{"compound": "Mg2Ni2Al", "space_group": "Immm", "method": "BEEF-vdW", "calculated band gap [eV]": 0.00}
{"compound": "CaZrSiGeO7", "space_group": "P1", "method": "hybrid DFT (HSE06)", "calculated band gap [eV]": 6.47}
{"compound": "In2CuGeO5", "space_group": "P3m1", "method": "PBEsol+DMFT", "calculated band gap [eV]": 0.00}
{"compound": "Sr2PbB3P3O15", "space_group": "C2", "system": "+2% uniaxial strain along [100]", "method": "hybrid DFT (HSE06)", "calculated band gap [eV]": 6.66}
{"compound": "Rb4HfSe4", "space_group": "I-42m", "system": "(001) biaxial strain, ε = +2.25%", "method": "hybrid DFT (HSE06)", "calculated band gap [eV]": 2.90}
{"compound": "NaBaLaBr6", "space_group": "P3", "method": "vdW-DF2", "calculated band gap [eV]": 2.84}
{"compound": "Ba6CdBiSb", "space_group": "P-6", "method": "vdW-DF", "calculated band gap [eV]": 0.00}
{"compound": "SrCa3Pt2Pd", "space_group": "R3m", "system": "ordering with R3m symmetry, 25% of pairs unlike", "method": "HISS", "calculated band gap [eV]": 0.00}
{"compound": "Rh2CoPtAl4", "space_group": "R-3m", "system": "+2% biaxial strain in the (0001) plane, other dimensions held", "method": "hybrid DFT (HSE06)", "calculated band gap [eV]": 0.00}
{"compound": "ZnHgSeTe", "space_group": "Pmm2", "method": "DFT (r2SCAN)", "calculated band gap [eV]": 0.19}
{"compound": "CuV2O6", "space_group": "P-1", "system": "+2% uniaxial strain along [001]", "method": "DFT (r2SCAN)", "calculated band gap [eV]": 1.36}
{"compound": "LuFeSi", "space_group": "I4/mmm", "method": "PBEsol+DMFT", "calculated band gap [eV]": 0.00}
{"compound": "delta′-Ti2N", "space_group": "I4_1/amd", "system": "+2.4% [001] uniaxial strain", "method": "DFT (LDA)", "calculated band gap [eV]": 0.00}
{"compound": "MgAl2HfO6", "space_group": "R3", "method": "mBJ", "calculated band gap [eV]": 7.31}
{"compound": "MgTa2O6", "space_group": "C2/m", "method": "hybrid DFT (HSE06)", "calculated band gap [eV]": 6.03, "experimental value": "MgTa2O6 (P42/mnm): optical gap 4.28 eV (at an unstated temperature, from the absorption edge in transmission, on a single crystal)"}
{"compound": "ordered SnTe0.25S1.75", "space_group": "P3m1", "system": "(0001) biaxial strain, ε = -1.5%", "method": "evGW0@r2SCAN", "calculated band gap [eV]": 1.63}